Computed values

crystal	symmetry	system	functional	result	lab value
rhombohedral ScTiN2	R-3m, No. 166	(10-14)-oriented surface	r2SCAN	adsorption energy of H by r2SCAN 0.42 eV; adsorption energy of S by r2SCAN -0.37 eV; adsorption energy of H less that of S by r2SCAN 0.79 eV	-
Li10Ca4CdSi5S20	I222	-	r2SCAN+rVV10	computed band gap 2.0 eV	-
orthorhombic La3CBi	Pnma, No. 62	(0 1 0)-oriented surface	r2SCAN	work function 2.8 eV	-
Ag8Cd3MnSn4Te12S4	Pm	-	r2SCAN+rVV10	shear modulus 13 GPa; Young's modulus 35 GPa	-
monoclinic iridium	C2/m, No. 12	-	r2SCAN	volume 15 Å³ per atom	Ir (Fm-3m): volume = 14.15 Å³/atom (diffraction)
Cd14SnTe16	I-42m	(001) surface	r2SCAN+rVV10	surface energy 0.5 J/m²	-
rhombohedral Y2WIr3	R-3m, No. 166	-	r2SCAN	density 14.15 g/cm³; energy above competing phases -47 meV/atom; cohesive energy 7.03 eV/atom; states at Fermi level 0.49 per eV per atom	-
trigonal SnV2CS2	P-3m1, No. 164	-	PBEsol	density 5.55 g/cm³; energy above competing phases 85 meV/atom; states at Fermi level 0.48 per eV per atom	-